Simulation summary

At the PET-OMat-S (machine-learned potential) level, V6Al2C in Immm (remark: doubtful) shows a volume per atom of 13.1 Å³/atom. At the r²SCAN+rVV10 level, LiFeF4 in Cmmm (+1.6% uniaxial deformation along [100]) shows a volume per atom of 10.7 Å³/atom. According to r²SCAN+rVV10, MoN2F4 in P-1 has a volume per atom of 15.7 Å³/atom. According to PET-MAD-S 1.6+D3(BJ) (machine-learned potential), Ba2Ag2SeTeBr2 in P4mm has a volume per atom of 29.0 Å³/atom. At the DFT-PBEsol level, Ba2SrLa3Ca6 in I4mm shows a volume per atom of 42.5 Å³/atom. At the rVV10 level, TiZr3SSe7 in P3m1 (-0.5% biaxial strain in the (0001) plane) shows a volume per atom of 24.6 Å³/atom. According to PET-OMat-S+D3(BJ) (machine-learned potential), CaFeOS in P2_1 has a volume per atom of 18.0 Å³/atom. As measured, CaFeOS (P63mc) has a volume of 17.29 Å³/atom (293 K, diffraction). According to r²SCAN+rVV10, PtPdSe4 in P2_1/c has a volume per atom of 22.5 Å³/atom. According to DFT-r2SCAN, Sn2GeSi in P3m1 has a volume per atom of 28.0 Å³/atom. At the DFT-PBEsol level, Al4N2PSb in Pm (+1.5% uniaxial deformation along [001]) shows a volume per atom of 16.2 Å³/atom. At the PET-OMat-S (machine-learned potential) level, Ni5PtB6 in Cm shows a volume per atom of 9.4 Å³/atom. At the revTPSS level, Pb2SbI in R-3m shows a volume per atom of 35.6 Å³/atom. At the DFT (LDA) level, TaGeSi in I4mm shows a volume per atom of 14.8 Å³/atom. At the DFT (LDA) level, Ta5W in P-3m1 shows a volume per atom of 16.7 Å³/atom. At the PBEsol+D3(BJ) level, LiCdAs in P63mc shows a volume per atom of 19.0 Å³/atom. At the PET-MAD-S 1.6 (machine-learned potential) level, CdHg3Zn2Te6 in P3m1 shows a volume per atom of 33.1 Å³/atom. According to DFT-r2SCAN, V2MoO8 in Cmm2 (-1% uniaxial deformation along [001]) has a volume per atom of 13.0 Å³/atom. As measured, unstrained V2MoO8 (Cmm2) has a volume of 13.18 Å³/atom (diffraction). At the PET-OMat-S (machine-learned potential) level, MgCd2Zn3O6 in R3 shows a volume per atom of 13.8 Å³/atom. According to WC, Sr2LaAgF8 in I4/mmm has a volume per atom of 15.9 Å³/atom. At the mBEEF level, ZrAuCu4 in F-43m (under biaxial strain of +1.6% in the (111) plane) shows a volume per atom of 13.9 Å³/atom. According to DFT-HSE06, BeZn2STe2 in P63mc (-1.5% biaxial strain in the (11-20) plane) has a volume per atom of 23.2 Å³/atom. At the r²SCAN+SOC level, BaAg2Sn2 in Fmmm shows a volume per atom of 27.0 Å³/atom. Experiment gives BaAg2Sn2 (I4/mmm) a volume of 26.26 Å³/atom (diffraction). According to HSEsol, Ti3Pt2Ga in P4/mmm has a volume per atom of 14.9 Å³/atom. At the PET-OMat-S (machine-learned potential) level, HgGeSb2 in R-3m shows a volume per atom of 26.1 Å³/atom.